Computed values

When TiPtGe in P-6m2 is calculated with r2SCAN, the density of states within about 0.4 eV of the Fermi level is 0.492 states/eV per atom.
We ran PBEsol on monoclinic Pb3S2I2 in C2/m, no. 12 and found that its volume is 34 Å³ per atom.
We ran vdW-DF-cx on orthorhombic Hf-Rh-Zn-Ga compound Hf3Rh6Zn2Ga in Immm, no. 71 and found that its density of states within about 0.4 eV of the Fermi level is 0.470 states/eV per atom.
When tetragonal lead cadmium tin telluride Pb2CdSnTe4 in P4mm, no. 99 is calculated with HSE06, the volume is 32 Å³ per atom.
We ran r2SCAN on monoclinic Fr3Cs2HBr4 in C2/m, no. 12 and found that its mean electronic relative permittivity is 2.569 and its long-wavelength refractive index (mean over directions) is 1.603.
We ran HSE06 on CaPt3B in P4mm and found that its formation energy is -0.8 eV per atom.
When rhombohedral CdIn4P4Se in R3m, no. 160 is calculated with r²SCAN+D3(BJ), the hole mass (harmonic mean over directions) is 0.198 m_e.
We ran rVV10 on monoclinic Pb2ZnO2Cl2 in C2/m, no. 12 and found that its formation energy is -1.4 eV per atom.
We ran PBEsol on cubic KBH4 in F-43m and found that its volume is 12 Å³ per atom. Measurements on KBH4 (P42/nmc) find a volume of 12.01 Å³/atom (diffraction).
We ran r²SCAN+D3(BJ)-ATM+SOC on Ag2InGaSSe3 in P1 and found that its computed smallest direct gap is 0.835 eV.
We ran HSE12s on tetragonal Sr-Pd-Au-Ag compound SrPdAuAg in I-4m2, no. 119 (same cell size and shape as CaPdAuAg) and found that its density of states within about 0.2 eV of the Fermi level is 0.208 states/eV per atom and its mean Fermi velocity is 10.03 10⁵ m/s.
We ran HSE06 on GeSi5 in C2/m (on the lattice of SnSi5) and found that its computed band gap is 1.2 eV.